First-principles data

Experiment gives LiTiS2 (P-3m1) a volume of 16.03 Å³/atom (diffraction). layered LiTiS2 (P-3m1) was studied in DFT (PBE), where its volume equals 16 A^3/atom.
SnWO5 (No. 6) (under uniaxial strain of -1.2% in the [100] direction) was studied in DFT (PBEsol), where its volume equals 14 A^3/atom.
Within SevenNet-l3i5 (machine-learned potential), TaWMo2Si8 (No. 35) is found to have a volume of 14 A^3/atom.
Within DFT-LDA, GeSi3O8 (C2/m) (-1% uniaxial strain along [001]) is found to have a volume of 8 A^3/atom.
Within DFT (PBEsol), Li2NbBiSe6 (R-3) (at 1.5 GPa) is found to have a volume of 21 A^3/atom.
Experimentally, unstrained LiTi2O4 (Fd-3m) has a volume of 10.55 Å³/atom (diffraction). spinel LiTi2O4 (Fd-3m) (-1.5% biaxial strain in the (001) plane) was studied in DFT (PBEsol), where its volume equals 10 A^3/atom.
Within MACE-MPA-0+D3(BJ) (machine-learned potential), Pb2ZnSTe2 (P3m1) is found to have a volume of 34 A^3/atom.
Within CHGNet 0.3.0 (machine-learned potential), GaB2P3 (No. 36) (+2.4% isotropic strain within the (100) plane) is found to have a volume of 15 A^3/atom.
Ti2CN (No. 166) was studied in PET-OMAD-S (machine-learned potential), where its volume equals 10 A^3/atom.
SnPbS2 (No. 99) was studied in rev-vdW-DF2, where its volume equals 25 A^3/atom.
Within DFT-LDA, HfNb2O6 (No. 139) is found to have a volume of 10 A^3/atom.
Measurements on PbSnO3 (Fd-3m) find a volume of 15.39 Å³/atom (diffraction). lead metastannate (No. 62) was studied in MACE-MPA-0 (machine-learned potential), where its volume equals 14 A^3/atom.